[DFT (r2SCAN)] tetragonal AgCuIn4 in I422, magnesium-for-silver substitution (MgAg), 25% Mg (remark: doubtful: differences from other cells or methods may come from unequal k-meshes, smearings or other settings): lattice constant a = 6.834 Å, lattice parameter c = 5.445 Å
[DFT (PBE)] monoclinic Ge3N8Si3 in Pm, bismuth-for-germanium substitution (BiGe) (site 3 of 3), 1 in 6: lattice constant a = 8.004 Å, b = 3.058 Å, lattice parameter c = 8.218 Å, average bond length at the dopant site (4 nearest neighbors) = 2.121 Å, per-atom volume change ΔV/V0 = 4.242 %
[DFT (r2SCAN)] Cs2PtC2 in P-3m1: lattice constant a = 5.704 Å, lattice parameter c = 5.213 Å [observed: a = 5.63, c = 5.229 Å (diffraction)]
[DFT (PBEsol)] cubic AuGaLi2 in F-43m, lead-for-gallium substitution (PbGa), 25% Pb: lattice constant a = 6.284 Å, average bond length at the dopant site (8 nearest neighbors) = 2.856 Å, per-atom volume change ΔV/V0 = 5.495 %
[DFT (PBEsol)] Mg4GaBi in R-3m: lattice constant a = 4.666 Å, lattice parameter c = 23.63 Å, theoretical density = 4.204 g/cm^3, avg. NN distance rNN = 2.752 Å, shortest interatomic contact = 2.645 Å
[DFT (PBE)] rhombohedral NaSScTe in R3m: lattice constant a = 3.975 Å, lattice parameter c = 21.45 Å, theoretical density = 3.863 g/cm^3, avg. NN distance rNN = 2.781 Å, shortest interatomic contact = 2.644 Å
[DFT (r2SCAN)] tetragonal O6Sr2TiZr in I4/m, calcium-for-strontium substitution (CaSr), 1 in 6: lattice constant a = 5.627 Å, lattice parameter c = 8.105 Å, average bond length at the dopant site (12 nearest neighbors) = 2.819 Å, per-atom volume change ΔV/V0 = -0.949 %
[DFT (PBE)] tetragonal Pt2Si in I4/mmm: lattice constant a = 3.964 Å, lattice parameter c = 6.037 Å, theoretical density = 14.64 g/cm^3, avg. NN distance rNN = 2.491 Å, mean interatomic distance between silicon and its 8 nearest neighbouring atoms = 2.491 Å [observed: a = 3.948, c = 5.963 Å (diffraction), density = 15.196 g/cm³ (α, ZrH2 type, at 34 at.% Si, X-ray density)]